Calculated properties

Experiment gives MgB4 (Pnma) a volume of 9.04 Å³/atom (diffraction). We ran DFT-PBE on MgB4 in Pnma and found that its average volume per atom is 8.9 Å³/atom.

We ran r²SCANh on Li2CoCrO4 in Imma and found that its average volume per atom is 8.2 Å³/atom.